Simulation summary

Formula  Symmetry  System  Method  Remark  Result  observed
Pt5Cu3  R-3m  -  EAM (force field)  -  mean atomic volume 13.4 Å^3/atom  -
Cd1 Hg1 Mg2 Te4  I4̄  Bi_Te center, 1 of 16 replaced  PET-OMat-S (machine-learned potential)  -  ΔE_sub 1.79 eV  -
Hf2 Nb1 Sb1  P4/mmm  -  LDA  doubtful: it includes the strain energy of another functional's geometry  heat of formation -0.36 eV/atom  -
Ba2LaAu  P4mm  (110) surface, 5.5 Å film  HSE  -  E_vac − E_F 2.34 eV  -
Zr3W3Al2C4  P-3m1  neutral C-on-Al antisite, 48-atom cell, from the pure elements  vdW-DF3-opt1  doubtful: it includes the strain energy of another functional's geometry  E_f 3.96 eV  -
Cu2 Mn1 Pt1  I4/mmm  Ga_Cu center, 6.25% Ga doping  HSE  -  DOS within ~0.4 eV of E_F 0.264 states/eV per atom; spin polarisation near the Fermi level -16.66 %; total spin magnetic moment of the cell 35.86 Bohr magnetons; maximum atom-resolved spin moment 4.357 Bohr magnetons  -
Cu3 Si1  Pmmn  -  r²SCAN  -  DOS within ~0.4 eV of E_F 0.254 states/eV per atom  -
Al6 Ge5  R3̄c  Ga_Ge center (6-fold site), 1 of 30 replaced  GGA-PBEsol  doubtful  ΔE_sub 0.32 eV  -
Al4 Ir1 Ni2 Rh1(110)  P4/mmm  film 8.3 angstroms in thickness  LDA  doubtful  DOS within ~0.2 eV of E_F 0.457 states/eV per atom  -
ZrSe2I2  -  Hf substituting for Zr in a sheet, 25% Hf  HSE  -  valence band maximum below the vacuum level 6.37 eV  -
chalcopyrite AgAlTe₂  -  -  GGA-PBEsol  -  mean atomic volume 29.8 Å^3/atom  volume 29.31 Å³/atom (diffraction)
Mo1 Pt4 W1(110)  P4/mmm  film 5.8 angstroms in thickness  EAM (force field)  -  γ_surf 2.25 J m⁻²  -